NaAl11O17 (P63/mmc): calculated and measured properties

Density. Calculations give 3.22 g/cm³ with hybrid DFT (HSE06). Measurements give 3.25 g/cm³ (β-Al2O3).

Volume. Calculations give 10.64 Å³/atom with DFT (PBEsol), 10.53 Å³/atom with MS2, 10.53 Å³/atom with hybrid DFT (HSE06), 10.34 Å³/atom with DFT-LDA, 10.54 Å³/atom with DFT (r2SCAN), 10.74 Å³/atom with optB86b-vdW, 10.49 Å³/atom with SCAN, 10.47 Å³/atom with r²SCAN+D3, 10.63 Å³/atom with LAK, 10.87 Å³/atom with DFT (PBE), 10.36 Å³/atom with r²SCAN0, 10.37 Å³/atom with HSEsol, 10.53 Å³/atom with PBE0 and 11.11 Å³/atom with RPBE. Measurements give 10.53 Å³/atom (diffraction).

C44. Calculations give 41.4 GPa with LAK, 38.9 GPa with HSE06+D3, 39.5 GPa with RPBE, 42.5 GPa with r²SCAN0, 39.9 GPa with revPBE, 37.6 GPa with rev-vdW-DF2, 41.7 GPa with hybrid DFT (HSE06), 41.6 GPa with PBE0, 37.4 GPa with vdW-DF3-opt2, 36.8 GPa with PBE+D3, 41.3 GPa with r²SCANh, 40.4 GPa with AM05, 35.4 GPa with rVV10 and 41.6 GPa with MS2. Experiment gives 50 GPa (beta alumina, single crystal, inelastic neutron scattering).